Computed values

Task: estimate the DFT (LDA) result for HfTiGe$_{2}$O$_{8}$ (No. 119) (lattice fixed to that of HfZrGe$_{2}$O$_{8}$).
Answer: calculated lowest direct bandgap 2.828 eV

Task: estimate the r2SCAN+rVV10 result for Co$_{3}$Sn$_{3}$Si (No. 8).
Answer: density of electronic states g(E) within roughly 0.2 eV on either side of the Fermi level 0.534 states/eV per atom

Task: estimate the PBE+D3(BJ) result for KNbCl$_{6}$ (No. 216).
Answer: lowest optical phonon frequency at Γ (imaginary shown as negative) -27.13 cm⁻¹

Q: What does DFT-PBEsol give for BaWSb$_{2}$ (No. 139)?
A: The density of electronic states g(E) within roughly 0.2 eV on either side of the Fermi level is 0.476 states/eV per atom.

Q: What does DFT-PBE give for Fe$_{4}$Mn (No. 166) (external pressure of 4.5 GPa)?
A: The magnetization M is 0.8 μ_B/atom.

Q: What does DFT-PBE give for ordered CuS$_{0.5}$Se$_{0.5}$ (No. 156) (biaxially strained by -1% in the (0001) plane)?
A: The density of electronic states g(E) within roughly 0.4 eV on either side of the Fermi level is 0.317 states/eV per atom.

Task: estimate the DFT-PBEsol result for TiMo$_{2}$ (No. 139).
Answer: a-axis lattice constant 3.113 Å, c 9.485 Å, crystallographic density D$_{x}$ 8.665 g/cm3 and mean nearest-neighbour distance 2.678 Å

Task: estimate the DFT (LDA) result for YAlO$_{3}$ (No. 155) (remark: doubtful: it includes the strain energy of another functional's geometry).
Answer: E$_{f}$ -3.5 eV atom⁻¹
In experiments on YAlO3 (perovskite, Pnma), the formation enthalpy is -1813.4 kJ/mol (298 K).

Q: What does PET-MAD-S 1.6 (machine-learned potential) give for Hf$_{4}$CN$_{2}$ (No. 119) (biaxially strained by -2.4% in the (100) plane)?
A: The strain-induced change in total energy is 24.76 meV atom⁻¹ and the half-trace of the in-plane stress tensor (compression negative) is -13.02 GPa.

Q: What does WC give for NaSc2AuO4 (C2/m)?
A: The average volume per atom is 14 Å³/atom.

Q: What does DFT-PBE give for zinc-blende BP (F-43m)?
A: The calculated bandgap is 1.3 eV.
As measured, it has a band gap of 2.0 eV (300 K).

Task: estimate the MACE-MPA-0 (machine-learned potential) result for orthorhombic SrSnO$_{3}$ (No. 62) (+2% uniaxial deformation along [010]).
Answer: strain-induced change in total energy 3.087 meV atom⁻¹ and uniaxial stress σ (positive in tension) 3.532 GPa

Task: estimate the PET-OMAD-S (machine-learned potential) result for TaAl (No. 187).
Answer: energy relative to the CuPt-type phase -91.40 meV atom⁻¹

Task: estimate the GW (G₀W₀@PBE) result for ordered Hf$_{0.75}$Zr$_{0.25}$O$_{2}$ (No. 115) (biaxially strained by +1.6% in the (100) plane).
Answer: calculated bandgap 6.0 eV

Q: What does DFT-PBEsol give for SrSO$_{3}$ (No. 11)?
A: The crystallographic density D$_{x}$ is 4.006 g/cm3, the mean nearest-neighbour distance is 1.753 Å, the a-axis lattice constant is 4.403 Å, the cell length b is 5.250 Å, the c is 6.256 Å and the angle between the a and c axes of the conventional cell is 106.0 degrees.
Measurements on SrSO3 (orthorhombic) find a density of 3.9 g/cm³.

Task: estimate the DFT-PBE result for Ga3B2As4Sb (R3m) (+2% biaxial strain in the (0001) plane).
Answer: relative change in the (0001) interplanar spacing -0.716 %

Task: estimate the DFT-PBE result for LaY$_{3}$Ni$_{4}$Si$_{4}$ (No. 99).
Answer: magnetization M 0.0 μ_B/atom

Q: What does optB88-vdW give for HfTiSi2 (Pmc21) (+2.4% uniaxial strain along [100])?
A: The calculated bandgap is 0.0 eV.

Q: What does DFT (LDA) give for SrCaZr$_{2}$O$_{6}$ (No. 44) (external pressure of 20 GPa)?
A: The average volume per atom is 12 Å³/atom.

Q: What does SevenNet-l3i5 (machine-learned potential) give for Ag2CuSb (Pmm2) (remark: without LO-TO splitting)?
A: The ω$_{max}$(Γ) is 138 cm⁻¹.

Q: What does DFT (LDA) give for Sc$_{2}$Ge$_{2}$Se$_{5}$ (No. 164)?
A: The m$_{e}$* is 0.23 mₑ.

Q: What does rev-vdW-DF2 give for Sn$_{4}$C$_{3}$Ge (No. 156)?
A: The E$_{f}$ is 0.8 eV atom⁻¹.

Q: What does DFT (LDA) give for CrWB2 (Amm2) (+2.4% biaxial strain in the (100) plane)?
A: The density of electronic states g(E) within roughly 0.2 eV on either side of the Fermi level is 0.659 states/eV per atom, the mean Fermi speed is 3.809 10⁵ m/s, the strain-induced change in total energy is 21.37 meV atom⁻¹ and the half-trace of the in-plane stress tensor (compression negative) is 14.90 GPa.

Task: estimate the DFT-PBEsol result for Al$_{3}$AsSb$_{2}$ (No. 156) (biaxially strained by +3% in the (11-20) plane) (remark: doubtful: it includes the strain energy of another functional's geometry).
Answer: strain-induced change in total energy 31.04 meV atom⁻¹